Simulation summary

1. FeIr2Ni8 intermetallic in C2/m, no. 12, (110) face, 6.8 Å film: HISS (remark: doubtful: the run may have ended in a false, metastable or unconverged electronic or spin state) N(E) within ~0.2 eV of EF 0.130 states/eV per atom, DOS spin polarization near EF 68.55 %, largest atomic spin magnetic moment 3.347 μ_B
2. Sc4CSb2 in I4/mmm, Bi substituting for Sb, 1 in 10: HISS N(E) within ~0.4 eV of EF 0.633 states/eV per atom
3. ordered Cd0.75Zn0.25S0.75Se0.25 in Cm, no. 8, Zn-site Ga (GaZn), 1 in 4: BEEF-vdW (remark: doubtful: it includes the strain energy of another functional's geometry) energy of substitution 1.0 eV
4. Li3SbNi2O6 in C2/m, no. 12, neutral antisite Li on the Ni sublattice (LiNi), 36-atom cell: DFT-HSE06 (remark: doubtful) calculated largest energy gap near the Fermi level 2.023 eV
5. cesium thallium rhodium chloride Cs2TlRhCl6 in Fm-3m, no. 225, Cl-site Se (SeCl), 1 in 24: DFT-PBEsol M_tot per cell 1 μ_B, largest atomic spin magnetic moment 0.365 μ_B
6. barium lanthanum rhodium oxide Ba2LaRhO6 in Fm-3m, no. 225, (110) face, 9.0 Å film: r²SCAN+D3(BJ) N(E) within ~0.2 eV of EF 0.237 states/eV per atom, DOS spin polarization near EF -99.94 %, largest atomic spin magnetic moment 1.062 μ_B
7. Mg2ScPd intermetallic in F-43m, no. 216, (110) face, 7.1 Å film: r²SCAN+rVV10 (remark: doubtful: it includes the strain energy of another functional's geometry) surface energy per unit area 1.2 J m⁻²
8. TaNi4Ga intermetallic in C2/m, no. 12, (010) face, 7.8 Å film: DFT-PBEsol surface energy per unit area 2.7 J m⁻²
9. CaCu3Ge4O12 in Im-3, no. 204: DFT-r2SCAN enthalpy of formation -1.6 eV per atom
10. Pb5S2I6 in C2/m, no. 12: rVV10 average volume per atom 37 Å³ per atom; vs experimental value: volume 35.26 Å³/atom (diffraction)
11. ordered Al0.25Ga0.75BiS2 in P-1, no. 2: DFT-PBEsol average volume per atom 22 Å³ per atom
12. ordered GaSe0.5S0.5 in R3m, no. 160, ultrathin sheet, 1 layer: rSCAN (remark: doubtful) conduction band minimum below the vacuum level 3.5 eV
13. La4CoBi2 intermetallic in I4/mmm, no. 139, (100) face, 5.0 Å film: DFT-r2SCAN calculated E_gap 0.0 eV
14. Zr6TiBi2 in P31m, neutral Zr-on-Bi antisite, 27-atom cell: DFT (LDA) N(E) within ~0.4 eV of EF 0.951 states/eV per atom
15. MgPd7Sb2As2 in C2/m, no. 12, As-site P (PAs), 1 in 8: HSE03 N(E) within ~0.4 eV of EF 0.380 states/eV per atom
16. ZrNiCuZn intermetallic in F-43m, no. 216, Ni-site Mn (MnNi), 1 in 8: DFT-r2SCAN N(E) within ~0.4 eV of EF 0.659 states/eV per atom, DOS spin polarization near EF -2.45 %, M_tot per cell 3.415 μ_B, largest atomic spin magnetic moment 3.972 μ_B
17. Ti2Co3Sn2 intermetallic in R3m, no. 160, Co-site Fe (FeCo) (site 2 of 3), 1 in 12: DFT-PBEsol N(E) within ~0.4 eV of EF 0.587 states/eV per atom, DOS spin polarization near EF 29.86 %, M_tot per cell 3 μ_B, largest atomic spin magnetic moment 0.650 μ_B
18. Cu2ZnAsS4 in I-42m, no. 121, S-site P (PS), 1 in 16: DFT (LDA) (remark: doubtful: it includes the strain energy of another functional's geometry) energy of substitution 0.9 eV
19. TiTaMo4 intermetallic in Cmmm, no. 65, (010) face, 19.1 Å film: rev-vdW-DF2 N(E) within ~0.2 eV of EF 1.029 states/eV per atom
20. (11-20) ordered Mg1.5Zn1.5La surface in R3m, no. 160, 7.5 Å film: PET-OMAD-S (machine-learned potential) surface energy per unit area 0.7 J m⁻²
21. GaAl2B2As5 in R3m, no. 160: PET-OMat-S+D3(BJ) (machine-learned potential) K0 87 GPa
22. (100) ScGeO surface in P4/nmm, no. 129, 9.2 Å film: DFT-HSE06 calculated E_gap 0.0 eV
23. ordered Hf0.5Ti0.5As0.5P0.5 in P63mc, no. 186: DFT-HSE06 N(E) within ~0.4 eV of EF 0.248 states/eV per atom
24. Rh2CoAl3 intermetallic in P4/mmm, no. 123, (101) face, 11.1 Å film: LDA (VWN) N(E) within ~0.2 eV of EF 0.367 states/eV per atom, largest atomic spin magnetic moment 0.000 μ_B